Simulation summary

[r²SCAN+rVV10] Li2ReBr2Cl4 (P-1) (remark: not the ground state): frequency of the highest optical mode at Γ in the computed cell = 328.1 cm^-1, maximum atom-resolved spin moment = 2.074 Bohr magnetons, Li2ReCl6–Li2ReBr6 mixing energy (R-3 endmembers as reference) = 3.226 meV atom⁻¹
[r²SCAN] CsKGeCl6 (F-43m): frequency of the highest optical mode at Γ in the computed cell = 305.1 cm^-1, K2GeCl6–Cs2GeCl6 mixing energy (I4/m endmembers as reference) = 8.644 meV atom⁻¹
[PET-OMat-S (machine-learned potential)] Pb3SnSeS3 (Cm): frequency of the highest optical mode at Γ in the computed cell = 206.3 cm^-1, Pb3SnS4–Pb3SnSe4 mixing energy (C2/m endmembers as reference) = 5.181 meV atom⁻¹
[rVV10] CuC2N2S2 (P-1): frequency of the highest optical mode at Γ in the computed cell = 2073 cm^-1, maximum atom-resolved spin moment = 0.342 Bohr magnetons [expt.: ordered moment 0.3 μB (for Cu, at 1.4 K, by neutron diffraction, on a powder)]
[r²SCAN] PbHfO3 (C2/m): frequency of the highest optical mode at Γ in the computed cell = 632.5 cm^-1
[MACE-MPA-0 (machine-learned potential)] CuAl2-type Ta2Ni: frequency of the highest optical mode at Γ in the computed cell = 244.6 cm^-1
[r²SCAN] RbLi2Bi (Pmmn), on the lattice of CsLi2Bi: frequency of the highest optical mode at Γ in the computed cell = 363.2 cm^-1
[r²SCAN] Y2AlInO6 (Cm): frequency of the highest optical mode at Γ in the computed cell = 729.8 cm^-1, YInO3–YAlO3 mixing energy (P63cm endmembers as reference) = -4.663 meV atom⁻¹